DFT results

In experiments on BeTe (F-43m), the band gap is 2.8 eV (indirect). At the G0W0@HSE06 with spin-orbit coupling level, wurtzite BeTe (start: HSE06) shows a calculated band gap Eg of 3.21 eV.
At the r2SCAN level, a NiAs-type MgS(101̄2) slab shows an E_surf of 0.80 J m-2.
At the r²SCAN, of the electrons alone, at long wavelengths level, BeMg₄Si₁₀O₂₅ in P2/c shows an index of refraction of 1.495 and an optical birefringence of 0.029.
According to PBEsol, Ta₁₁Ti₄ in C2/m has a ΔHf of 0.04 eV atom⁻¹.
According to r²SCAN+rVV10, Ba2LaAg5Se6 in C2/m has a volume per atom of 25.9 Å^3/atom.
According to phonons at Γ and the response to a field (r²SCAN), Bi₄Au₃ThLaBa in Cc (temperature: 300, bands: hse06, carriers: holes, doping: 19) has a static dielectric constant εs (AMSET input) of 38.0 and a ħω_po of 10 meV.
When ZnSiO3 (C2/c) is measured, the volume is 11.05 Å³/atom (diffraction). At the r2SCAN level, ZnSiO₃ in P2₁ shows a volume per atom of 13.1 Å^3/atom.
At the r2SCAN level, Pt₃Rb₄S₅ in P6₃/mcm shows a total magnetic moment per atom of 0.00 μB per atom.
According to r2SCAN, a MgSr₂TeO₆(0001) slab in R3̄ has an E_surf of 1.35 J m-2.
At the r²SCAN+rVV10 level, SnPd₂S₆ in P3̄m1 shows a total magnetic moment per atom of 0.00 μB per atom.
According to Boltzmann equation in r²SCAN, 3R delafossite CuYO₂ (temperature: 300) has a mean fractional phonon linewidth at T = 300 K from r²SCAN Boltzmann transport calculations of 1.78 % and a coherence fraction κC/(κP + κC) at 300 K from r2SCAN BTE calculations of 0.51 %.
At the HSE06 with spin-orbit coupling where it matters, over all directions level, HfSn2S4 in Pnma (carriers: electrons) shows a conduction-band effective mass of 0.69 m₀.
At the HSE06 level, Ga₂Sc₂Sr₃BaO₁₀ in P2₁ shows a largest eigenvalue of the HSE06 κl tensor at 300 K of 2.59 W m-1 K-1.
At the r2SCAN level, Mo₃WAs₈Te₈ in P3m1 (carriers: holes, per-atom: 0.1) shows a r2SCAN Tc for p-type doping of 0.1 holes per atom of 8.5 K, a r2SCAN superconducting transition temperature from anisotropic theory with 0.1 holes per atom of 11.8 K, a λ (r2SCAN, 0.1 holes/atom) of 1.61 and an Allen–Dynes log-average phonon frequency (0.1 holes/atom, r2SCAN) of 5.4 meV.
At the r2SCAN level, the (101) surface of MgZnB24C4 in Imm2 (remark: may be polar) shows an E_surf of 2.28 J m-2.
At the HSE06, on the structure from r²SCAN, of the electrons alone, at long wavelengths level, KNb(BO3)2 in R-3 shows a birefringence Δn calculated with HSE06 of 0.286 and a refractive index n (HSE06) of 1.797.
At the r²SCAN, for the best-conducting or the mean polarisation level, Ba2RhCd in P21/m (remark: above a zero of ε1 at 0.81 eV that is too damped to count) shows a lowest plasmon energy (best-conducting or mean polarization) of 8.19 eV.
At the r²SCAN+U level, V₃Nb₃O₈ in Pmn2₁ shows a total magnetic moment per atom of 0.00 μB per atom.
At the r2SCAN level, La₄RaSi₃O₁₃ in P6₃ shows a total magnetic moment per atom of 0.00 μB per atom.
According to r2SCAN, AuAg₆Li in P4/mmm has a volume per atom of 16.9 Å^3/atom.
According to r²SCAN+U, Ta₇Cu₃O₁₉ in P6₃/mcm has a total magnetic moment per atom of 0.00 μB per atom.
At the r2SCAN level, Cu₃Pt₂ in P6₃/mmc shows a ρ_calc of 14.52 g/cm³, a formation energy with respect to competing phases of 46 meV per atom, a cohesive energy of the solid of 4.74 eV atom⁻¹ and a total density of states (TDOS) at EF of 0.36 per eV per atom.
At the r2SCAN level, AlBeB₄ in P6/mmm shows a volume per atom of 7.8 Å^3/atom.
According to r²SCAN+D4, Y2NH2 in P-3m1 has a ΔHf of -1.31 eV atom⁻¹.
At the linear response in r²SCAN level, ZrSc₄P₅ in P6₃/mmc (spin-orbit: if heavy) shows a λ of 0.77.
At the r²SCAN+rVV10 level, PtPdBe₆Te₈ in Pmm2 shows a ρ_calc of 6.12 g/cm³, a formation energy with respect to competing phases of 63 meV per atom and a cohesive energy of the solid of 3.77 eV atom⁻¹.
At the HSE06 level, NbAlSr₂O₆ in Fm3̄m shows a calculated smallest direct band-gap energy Eg,dir of 4.61 eV, a calculated E_gap with SO coupling of 4.58 eV, a ρ_calc of 5.54 g/cm³ and a formation energy with respect to competing phases of -30 meV per atom.
At the r2SCAN level, VS2 in I-42d shows a bulk modulus of 12 GPa.
At the Meep, on r²SCAN+rVV10 level, Cu3GeS4 in P-43m shows a WGP ER (λ = 193 nm) of 35.6 dB and a TM transmittance of the wire-grid polarizer at 193 nm of 26 %.
According to r2SCAN, Nb₂TaYO₆ in C222₁ has a total magnetic moment per atom of 0.00 μB per atom.
According to r²SCANh, TiGaCdLaO₆ in Pc has a static εr of 37.1.
According to Boltzmann equation in r²SCAN, stannite-type GaZn₂CuS₄ has a coherence fraction κC/(κP + κC) at 300 K from r2SCAN BTE calculations of 1.43 %, a lattice thermal conductivity anisotropy ratio κ_max/κ_min at 300 K (BTE, r2SCAN) of 1.05, a r2SCAN BTE phonon thermal conductivity κph in the direction of poorest heat conduction at 300 K of 15.76 W m-1 K-1, a mean fractional phonon linewidth at T = 300 K from r²SCAN Boltzmann transport calculations of 2.29 % and an average lattice thermal conductivity at 300 K (r2SCAN) of 16.0 W m-1 K-1.